DFT results

Crystal, Space group, Case, Method, Remark, Result, measured
ZnSe, P3m1, on the lattice of ZnS, revPBE, -, electron effective mass m* 0.13 m₀, "unstrained ZnSe (phase not stated): electron mass = 0.16 m_e (4.2 K, photoluminescence)"
4H-GeC, P63mc, started as P63mc, DFT (PBEsol), -, computed lowest direct bandgap 3.127 eV, -
In3B2As5, R3m, -, PET-OMat-S (machine-learned potential), -, elastic-constant Debye temperature TD 257.8 K, -
Mg2Cd2S3Se, Cmmm, -1% biaxial strain in the (010) plane, PBEsol+D3(BJ), -, strain energy 2.324 meV per atom; mean biaxial stress (tension positive) -2.038 GPa, -
Sn3GeSi2N8, Pm, at 4 GPa, DFT (r2SCAN), -, electron effective mass m* 0.27 m₀, -
willemite-II Si3N4, -, -1% uniaxial strain along [111], PET-OMAD-S (machine-learned potential), -, atomic volume 9.6 Å³ per atom, "unstrained Si3N4 (P63/m): volume = 10.39 Å³/atom (200 K, diffraction)"
K2AuYCl6, Fm-3m, -, DFT (PBEsol), -, formation enthalpy -1.67 eV/atom, -
YGaAlN3, P21, -, PET-OMAD-S (machine-learned potential), -, atomic volume 12.7 Å³ per atom, -
alpha-quartz SiO2, P3221, -0.5% biaxial strain in the (0001) plane, non-SCC DFTB (tight binding), -, atomic volume 12.2 Å³ per atom, unstrained SiO2 (P3221): volume = 12.55 Å³/atom (diffraction)
Sr2CuCl4I2, I4/mmm, at 4.5 GPa, DFT (r2SCAN), -, average nearest-neighbour interatomic distance 2.536 Å, -
NiIr, Pm-3m, at 1.5 GPa, DFT (r2SCAN), -, density of electronic states g(E) within roughly 0.2 eV on either side of the Fermi level 1.008 states/eV per atom; average vF 4.524 10⁵ m/s, -
Pt3Fe, P4/mmm, -, DFT (r2SCAN), doubtful: it includes the strain energy of another functional's geometry, formation enthalpy -0.30 eV/atom, Pt3Fe (Pm-3m): formation enthalpy = -82.78 kJ/mol (high-temperature direct synthesis calorimetry)
Sr2RuNbO6, C2/m, +1% uniaxial strain along [010], SevenNet-0 (machine-learned potential), -, atomic volume 13.1 Å³ per atom, -
BaSnHf2O6, Pmm2, -, SevenNet-0 (machine-learned potential), -, K0 131 GPa, -
K2MnPI, Ima2, +3% biaxial strain in the (100) plane, DFT (PBE), not the ground state; doubtful: the gap is so narrow that the bands may be inverted, electron effective mass m* 1.01 m₀, -
HfTiO4, Pnc2, +1.2% biaxial strain in the (001) plane, LAK, doubtful, electron effective mass m* 2.06 m₀, -
Ga4PAsSb2, P3m1, -, DFT (PBEsol), -, lowest q = 0 optical phonon frequency ν_opt (minus sign if imaginary) 33.95 1/cm, -
BiSbTe2, P3m1, +1.2% uniaxial strain along [1-100], DFT (LDA), doubtful: the gap is so narrow that the bands may be crossed or inverted, computed lowest direct bandgap 0.029 eV, -
CoPdNi2, C2/m, "+2% uniaxial strain along [100], other dimensions held", DFT (PBE), -, average nearest-neighbour interatomic distance 2.531 Å; min. Co–1NN distance 2.541 Å; first-shell Co bond distance (max.) 2.617 Å, -
Mg3Zn2O5, R-3m, -, DFT (LDA), -, electron effective mass m* 0.31 m₀, -
RbZn2BO3F2, R32, -, SevenNet-l3i5 (machine-learned potential), -, K0 27 GPa, -
CuPt-ordered Ga2PAs, R3m, on the lattice of Al2PAs, GFN1-xTB (tight binding), -, K0 92 GPa, -
ZrSi, Fm-3m, -, SevenNet-l3i5 (machine-learned potential), -, elastic-constant Debye temperature TD 349.5 K, -
Cd3SeTe2, Imm2, -, PBEsol+D3(BJ), -, mh* (harmonic average over directions) 0.125 m₀, -